Calculated properties

GaCu₁₆B₁₅Se₃₂ [No. 82], (102) surface | DFT-r2SCAN | surface energy 0.4 J/m²
V₃Ti₂Li₃O₁₀ [No. 2], (213) surface | r2SCAN+U | adsorption energy of H2O on a metal or metalloid ion -0.84 eV | adsorption energy of CO on a metal or metalloid ion -0.82 eV | adsorption energy of CO on a metal or metalloid ion less that of H2O 0.02 eV
RhAl₁₅Ge₁₆O₄₈ [No. 149] | DFT-HSE06 | calculated band gap 4.5 eV
Mg2Ag5Zn5 [C2/m], (31-3) surface | r2SCAN+rVV10 (remark: perhaps lowered by a distortion) | surface energy 1.1 J/m²
B1 RbI | r2SCAN+rVV10 | formation energy -1.7 eV per atom; vs measured: formation enthalpy -330 kJ/mol (298 K, thermochemical table)
TcSc₃ [No. 194], (112̄2) surface | r2SCAN+rVV10 (remark: perhaps lowered by a distortion) | surface energy 1.4 J/m²
Ca3SnSe4 [P4/mmm] | the study of doping limits (r2SCAN, against HSE06's band edges) | n-type doping limit below the conduction-band bottom 0.56 eV | p-type doping limit above the valence-band top -0.96 eV
CaCu3Ti4O12 [Im-3] | DFT-PBEsol | volume 10 Å³ per atom; vs measured: volume 10.01 Å³/atom (diffraction)